Computed values

| crystal | space group | case | functional | remark | result | expt. |
|---|---|---|---|---|---|---|
| Hf₂ZrS₂Se₄ | Cm, monoclinic | chlorine substitutional on selenium (site 4 of 4), substituted fraction x = 1/12 | r²SCAN+D3(BJ) | - | ΔE_sub -0.58 eV | - |
| tetragonal TlInSe₂ | I4/mcm, tetragonal | zinc substitutional on indium, substituted fraction x = 1/8 | r²SCAN | - | calculated widest gap in the density of states around EF 0.969 eV; calculated HOMO-LUMO energy gap ΔEHL 0.000 eV | undoped TlInSe2 (I4/mcm): band gap 1.12 eV (thermal gap from electrical transport) |
| AuAg | R-3m, rhombohedral | neutral antisite silver on the gold sublattice, supercell of 32 atoms | PBEsol | doubtful | density of electronic states g(E) within roughly 0.4 eV on either side of the Fermi level 0.276 states/eV per atom | - |
| LiGaS₂ | I-42d, tetragonal | - | optB88-vdW | - | average electron effective mass 0.34 m0 | - |
| B₆P₅As | Cm, monoclinic | - | LDA | - | calculated widest gap in the density of states around EF 1.183 eV; calculated HOMO-LUMO energy gap ΔEHL 1.183 eV | - |
| SiGeO₄ | P-4m2, tetragonal | - | LDA | - | calculated band gap 2.80 eV | - |
| InGaN2 | Pmn21 | - | PBE | - | volume 14.0 Å³/atom | - |
| NbW₃Se₈ | Pmm2, orthorhombic | - | r²SCAN+D3(BJ) | - | lattice constant a 3.338 Å; b-axis lattice constant 12.94 Å; lattice parameter c 5.784 Å | - |